According to DFT-PBEsol, v_S^0 (site 3 of 3) in a sheet of WMoS3Se (36-atom supercell) (remark: doubtful) has an electron affinity (EA) of 4.66 eV.

At the DFT-PBEsol level, the (111) surface of cubic K2NiF6 (space group No. 225) (14.0 Å thick layer) shows an electron affinity (EA) of 5.72 eV.

According to rVV10, a 2D sheet of tetragonal Au2BrI (space group No. 101) (2L) (remark: doubtful) has an electron affinity (EA) of 3.40 eV.

According to DFT-PBEsol, the (110) surface of monoclinic Ta2SnO6 (space group No. 12) (3.5 Å thick layer) (remark: doubtful: the cell's symmetry or starting geometry may have kept it from a lower structure) has an electron affinity (EA) of 3.91 eV.

According to optPBE-vdW, the (11-20) surface of rhombohedral Cd3ZnSTe3 (space group No. 160) (4.4 Å thick layer) has an electron affinity (EA) of 3.72 eV.

At the HSE12 level, the (100) surface of MgZnO2 (space group Pmma) (19.1 Å film) shows an electron affinity (EA) of 1.83 eV.

According to HISS+SOC, the (001) surface of monoclinic LuNbO4 (space group No. 12) (20.2 Å thick layer) has an electron affinity (EA) of 3.79 eV.

Experimentally, GeSe (Pnma) has an electron affinity of 4.27 eV (ionisation energy less the band gap). At the WC level, a 2D sheet of rhombohedral GeSe (space group No. 166) (1 layer thick) (remark: doubtful) shows an electron affinity (EA) of 3.47 eV.